Computed values

crystal	space group	expt.	method	remark	E_form [eV atom⁻¹]
ScSi2NbO8	I-4m2	-	PBEsol	doubtful: it includes the strain energy of another functional's geometry	-2.93
FeNa₂S₂O₆	C2/m	-	PBE+U	-	-1.86
SrMg2Pb	P4/mmm	-	r²SCAN	-	-0.11
InSc₅N₆	C2/m	-	PBEsol	-	-1.70
As₂GaN₃	P3m1	-	MACE-MPA-0 (machine-learned potential)	-	0.30
rutile HfO₂	-	HfO2 (monoclinic, P21/c): formation enthalpy -1145 kJ/mol	r²SCAN	doubtful: it includes the strain energy of another functional's geometry	-3.89
ordered Ge₀.₈₁₂₅Si₀.₁₈₇₅	Cm	-	PBEsol	doubtful: it includes the strain energy of another functional's geometry	0.02
TaZrSi₂	P4/mmm	-	MACE-MPA-0 (machine-learned potential)	-	-0.41
NiAs-type MoN	P6₃/mmc	MoN (phase not stated): formation enthalpy -17 kcal/mol	LDA	doubtful: it includes the strain energy of another functional's geometry	-0.57
ordered Ga₀.₅Al₀.₅As	Pmn2₁	-	PBE	-	-0.41
Mg₂AsCl	P3m1	-	r²SCAN+D3(BJ)	-	-1.23
WCs₂F₄Cl₂	P4/mmm	-	PBE	-	-1.78
MoZrS₄	P2/m	-	revPBE	doubtful: it includes the strain energy of another functional's geometry	-0.88
TiCu	P-6m2	TiCu (P4/nmm): formation enthalpy -22.2 kJ/mol (powder, calorimetry)	revTPSS	doubtful: it includes the strain energy of another functional's geometry	0.14
V₂Sc₅C₇	Cmmm	-	PBE	-	-0.47
Chevrel-phase LaMo₆Se₈	-	-	PBE	-	-0.76